WTi₂V₂C₅ (R3m), (0001)-plane biaxial strain: +1.6% by DFT-PBE -> lattice constant a 3.069 Å, lattice constant c 36.70 Å, density 7.347 g/cm³, mean distance to the nearest neighbour 2.143 Å, shortest distance from C to its first shell of neighbours 2.091 Å, longest distance from C to its first shell of neighbours 2.187 Å
Pr₂FeGa₈ (P4/mmm) by DFT-PBE -> lattice constant a 4.335 Å, lattice constant c 11.54 Å
GeSi₃ (R3m) by DFT (r2SCAN) -> lattice constant a 3.885 Å, lattice constant c 19.03 Å, density 3.143 g/cm³, mean distance to the nearest neighbour 2.366 Å
BaPb (Cmcm), (001)-plane biaxial strain: +1.6% by DFT-PBEsol -> lattice constant a 5.393 Å, lattice constant b 12.87 Å, lattice constant c 4.744 Å, density 6.947 g/cm³, mean distance to the nearest neighbour 3.383 Å, shortest distance from Pb to its first shell of neighbours 3.103 Å; vs experimental value: BaPb (Cmcm): a = 5.29, b = 12.6, c = 4.78 Å (on the paper's own axes)
GaAlSb₂ (Cm), (001)-plane biaxial strain: +2.4% by DFT (LDA) -> lattice constant a 16.38 Å, lattice constant b 4.404 Å, lattice constant c 10.08 Å, density 4.856 g/cm³, mean distance to the nearest neighbour 2.646 Å, shortest distance from Sb to its first shell of neighbours 2.626 Å
RuNi₂Ga (Fm3̄m), 12 GPa by DFT-PBE -> lattice constant a 5.751 Å, density 10.06 g/cm³, mean distance to the nearest neighbour 2.490 Å, shortest distance from Ga to its first shell of neighbours 2.490 Å, longest distance from Ga to its first shell of neighbours 2.490 Å, change in volume -5.425 %
L10 NiFe (P4/mmm), 5 GPa by DFT-PBEsol -> lattice constant a 2.447 Å, lattice constant c 3.513 Å, density 9.038 g/cm³, mean distance to the nearest neighbour 2.447 Å, shortest distance from Ni to its first shell of neighbours 2.447 Å, longest distance from Ni to its first shell of neighbours 2.466 Å; vs experimental value: NiFe (tetrataenite, P4/mmm) at ambient pressure: a = 2.533, c = 3.582 Å (X-ray diffraction), density 8.275 g/cm³ (calculated from cell)
Pb₂GeSn (P3m1) by DFT-PBE -> lattice constant a 4.120 Å, lattice constant c 9.464 Å, density 7.229 g/cm³, mean distance to the nearest neighbour 2.814 Å
In4TeSeS2 (R3m) by PBE+D3(BJ) -> lattice constant a 4.033 Å, lattice constant c 49.45 Å, density 5.219 g/cm³, mean distance to the nearest neighbour 2.651 Å, shortest distance from In to its first shell of neighbours 2.576 Å, longest distance from In to its first shell of neighbours 2.800 Å
cubic lead hafnate (Pm3̄m) by DFT-PBE -> lattice constant a 4.159 Å, density 10.01 g/cm³, mean distance to the nearest neighbour 2.252 Å
TiW₂HfSi₄ (Pmm2), (001)-plane biaxial strain: +2.4% by DFT (LDA) -> lattice constant a 3.040 Å, lattice constant b 8.105 Å, lattice constant c 5.000 Å, density 9.521 g/cm³, mean distance to the nearest neighbour 2.601 Å, shortest distance from Hf to its first shell of neighbours 2.736 Å
RuCo (P3m1) by DFT-PBEsol -> lattice constant a 2.614 Å, lattice constant c 32.18 Å, density 11.16 g/cm³, mean distance to the nearest neighbour 2.497 Å, shortest distance from Ru to another atom 2.509 Å
WTi3Si2Ge2 (Pm), -3.6% biaxial strain in the (001) plane by DFT (r2SCAN) -> lattice constant a 4.753 Å, lattice constant b 2.946 Å, lattice constant c 8.376 Å, density 7.489 g/cm³, mean distance to the nearest neighbour 2.639 Å, shortest distance from Ti to its first shell of neighbours 2.633 Å
niobium pentoxide (Nb₂O₅) (Cmmm) by DFT-PBE -> lattice constant a 3.849 Å, lattice constant b 13.17 Å, lattice constant c 3.879 Å, density 4.489 g/cm³, mean distance to the nearest neighbour 1.942 Å, shortest distance from Nb to another atom 1.909 Å; vs experimental value: Nb2O5 (phase not stated): density 4.55 g/cm³
Y₂AlSi₂ (Immm) by DFT (r2SCAN) -> lattice constant a 4.078 Å, lattice constant b 5.699 Å, lattice constant c 8.753 Å, density 4.261 g/cm³, mean distance to the nearest neighbour 2.682 Å, shortest distance from Al to its first shell of neighbours 2.624 Å; vs experimental value: a = 4.05, b = 5.748, c = 8.663 Å (diffraction, on the paper's own axes)
Ag2Co2AlGaO6 (Pmm2), spins ferromagnetic by DFT-PBE -> lattice constant a 3.354 Å, lattice constant b 3.845 Å, lattice constant c 10.88 Å, density 6.230 g/cm³, mean distance to the nearest neighbour 2.003 Å
HfTi₃Si₈ (C222), (001)-plane biaxial strain: -1% by DFT-PBEsol -> lattice constant a 8.201 Å, lattice constant b 8.532 Å, lattice constant c 4.850 Å, density 5.351 g/cm³, mean distance to the nearest neighbour 2.525 Å, shortest distance from Hf to its first shell of neighbours 2.610 Å
Sc₆InN₇ (R3̄m) by DFT-PBEsol -> lattice constant a 3.188 Å, lattice constant c 54.35 Å, density 5.026 g/cm³, mean distance to the nearest neighbour 2.242 Å, shortest distance from N to its first shell of neighbours 2.220 Å, longest distance from N to its first shell of neighbours 2.298 Å
YVSe₂Te₂ (P6̄m2) by PBE+D3(BJ) -> lattice constant a 3.873 Å, lattice constant c 11.72 Å, density 6.030 g/cm³, mean distance to the nearest neighbour 2.779 Å
HfTiGe2Si2 (F222), -1% uniaxial strain along [100] by DFT-PBEsol -> lattice constant a 4.934 Å, lattice constant b 8.523 Å, lattice constant c 8.853 Å, density 7.633 g/cm³, mean distance to the nearest neighbour 2.621 Å, shortest distance from Ge to its first shell of neighbours 2.611 Å
CdHgCl₂Br₂ (P2₁/m), uniaxial strain ∥ [010]: +0.8% by PBE+D3(BJ) -> lattice constant a 6.813 Å, lattice constant b 4.002 Å, lattice constant c 12.43 Å, density 5.413 g/cm³, mean distance to the nearest neighbour 2.697 Å, shortest distance from Cd to its first shell of neighbours 2.659 Å
Ge₂Ga₂Te₅ (P3̄m1) by rev-vdW-DF2 -> lattice constant a 4.125 Å, lattice constant c 16.59 Å, density 6.267 g/cm³, mean distance to the nearest neighbour 2.833 Å
LaGaSb2 (C2221) by DFT-PBEsol -> lattice constant a 4.329 Å, lattice constant b 22.70 Å, lattice constant c 4.364 Å, density 7.001 g/cm³, mean distance to the nearest neighbour 2.909 Å
cadmium tin phosphide (CdSnP₂) (R3m) by DFT-PBEsol -> lattice constant a 4.167 Å, lattice constant c 20.21 Å, density 4.804 g/cm³, mean distance to the nearest neighbour 2.501 Å, shortest distance from Cd to its first shell of neighbours 2.486 Å, longest distance from Cd to its first shell of neighbours 2.626 Å; vs experimental value: CdSnP2 (chalcopyrite, I-42d): density 4.85 g/cm³ (298 K, X-ray)